When LaGaSi (space group C2/m) is calculated with DFT (r2SCAN), the average of the 4 shortest interatomic distances from the Si site is 2.697 Å.

When YAg2Si2 (space group Fmmm, orthorhombic) is calculated with DFT (r2SCAN), the volume is 18 A^3/atom.

We ran revTPSS on Ta2V3Mo (space group R-3m, rhombohedral) and found that its E_form is -0.1 eV/atom.

When MgNbPt2 (space group P4/mmm, tetragonal) is calculated with DFT (LDA) (remark: doubtful), the density of states within about 0.2 eV of the Fermi energy is 0.406 states/eV per atom and the mean carrier speed at the Fermi energy is 5.795 10⁵ m/s.

When RhCu5 (space group Cmmm, orthorhombic) is calculated with DFT-PBEsol, the Debye temperature (elastic) is 356.5 K.

When SrZrO2S (space group P4mm) is calculated with DFT-PBEsol, the Debye temperature (elastic) is 380.9 K.

When half-Heusler LuNiSb (space group F-43m) (at 4 GPa) is calculated with PET-OMAD-S (machine-learned potential), the volume is 19 A^3/atom. Experiment gives LuNiSb (F-43m) at ambient pressure a volume of 20.04 Å³/atom (diffraction).

We ran EAM (force field) on γ-TiCu (space group P4/nmm) (-1.5% biaxial strain in the (110) plane) and found that its strain energy is 4.703 meV/atom and its average in-plane stress (tensile positive) is -3.564 GPa.

We ran DFT (r2SCAN) on Li6Cl2IBr3 (space group P1, triclinic) and found that its total (electronic + ionic) dielectric constant is 5.

We ran hybrid DFT (HSE06) on GeS2 (space group I41/amd, tetragonal) and found that its calculated band gap is 1.6 eV. In the lab, GeS2 (amorphous) shows an optical gap of 3.07 eV (298 K, Tauc gap).

When CsHTe3 (space group P21) is calculated with DFT-PBEsol, the CBM effective mass is 0.51 mₑ.

When YSc2AlN4 (space group R-3m, rhombohedral) (+1.6% (10-10) biaxial strain, out-of-plane dimension fixed) is calculated with DFT (r2SCAN), the wavenumber of the lowest-lying optical phonon at the Brillouin zone centre (negative if imaginary) is 119.8 cm-1.

We ran PET-OMat-S (machine-learned potential) on Ag3CuAl2 (space group P3m1) (remark: without LO-TO splitting) and found that its ω_max(Γ) is 299 cm-1.

When MgAgAsO4 (space group Cmcm, orthorhombic) is calculated with vdW-DF-cx, the volume is 12 A^3/atom.

We ran PET-OMat-S (machine-learned potential) on TaV4Mo3 (space group P4/mmm, tetragonal) and found that its polycrystalline shear modulus in the Voigt-Reuss-Hill approximation is 31.31 GPa, its aggregate Young's modulus Y (VRH) is 89.41 GPa, its C11 is 247.2 GPa, its C12 is 216.1 GPa, its C13 is 158.6 GPa and its C33 is 297.6 GPa.

When LaGaOS2 (space group Pbcm, orthorhombic) is calculated with MACE-MPA-0 (machine-learned potential), the volume is 19 A^3/atom.

We ran PET-MAD-S 1.6+D3(BJ) (machine-learned potential) on Ba2Ag2SeTeCl2 (space group P4mm, tetragonal) and found that its volume is 27 A^3/atom.

When NaLiZnSnSe4 (space group Pc, monoclinic) (constrained to the NaLiZnGeSe4 lattice) is calculated with DFT-PBEsol, the total (electronic + ionic) dielectric constant is 8.

When Ga2AlPAs2 (space group P3m1, trigonal) ((0001) in-plane biaxial strain of +1.5%) is calculated with DFT-PBEsol, the strain energy is 4.923 meV/atom and the average in-plane stress (tensile positive) is 2.445 GPa.

We ran DFT-PBEsol on rocksalt LiH and found that its unit-cell edge length a is 3.981 Å, its density is 0.837 g/cm³, its mean NN distance is 1.990 Å and its average nearest-neighbor distance around Li (CN = 6) is 1.990 Å. As measured, it has a = 4.08 Å (NaCl type, 298 K) and a density of 0.8 g/cm³ (rock-salt).

When V5FeRu2 (space group Cmmm) is calculated with PET-OMat-S (machine-learned potential), the polycrystalline shear modulus in the Voigt-Reuss-Hill approximation is 98.94 GPa, the aggregate Young's modulus Y (VRH) is 257.3 GPa, the ω_max(Γ) of the simulation cell is 296.6 cm-1, the mixing energy relative to V5Ru3 and V5Fe3 in the Cmmm structure is 6.951 meV/atom, the isotropic Poisson ratio (VRH) is 0.300 and the longitudinal sound speed in the polycrystalline material is 6.528 km s⁻¹.

When Ge3Pb5 (space group P-43m, cubic) is calculated with PET-OMAD-S (machine-learned potential), the E_form is 0.3 eV/atom.

We ran DFT-PBEsol on RbNaTeI6 (space group P312) and found that its volume is 47 A^3/atom.

When Cd5S3SeTe (space group R3m, rhombohedral) is calculated with DFT (r2SCAN), the volume is 28 A^3/atom.

We ran vdW-DF-cx on omega-phase Ti (uniaxial strain ε = +1.2% along [1-100]) (remark: doubtful: the average over energy may be far from the value at the Fermi level itself, and can even change the other way) and found that its density of states within about 0.2 eV of the Fermi energy is 1.016 states/eV per atom.

We ran MS-B86bl on BaPdN (space group P42/mmc) (remark: doubtful: it includes the strain energy of another functional's geometry) and found that its E_form is -0.4 eV/atom.

When chalcostibite CuSbS2 (space group Pnma) is calculated with rVV10, the volume is 22 A^3/atom. As measured, it has a volume of 20.69 Å³/atom (diffraction).

When Ag5AuCu2 (space group I4/mmm, tetragonal) is calculated with r²SCAN+SOC, the volume is 16 A^3/atom.

When Ag2ScAlO4 (space group P-3m1, trigonal) (superlattice, 1/1 stacking) is calculated with DFT-PBEsol, the total (electronic + ionic) dielectric constant is 12.

When MgCdSSe (space group P3m1) (at 4 GPa) is calculated with mBJ, the calculated Eg (direct) is 2.821 eV.

We ran hybrid DFT (HSE06) on SnHgSe2 (space group P63mc, hexagonal) and found that its CBM effective mass is 0.38 mₑ.

When KGaGeS4 (space group I-4, tetragonal) is calculated with DFT (r2SCAN) (remark: doubtful), the hole effective mass (harmonic mean over directions) is 1.952 mₑ.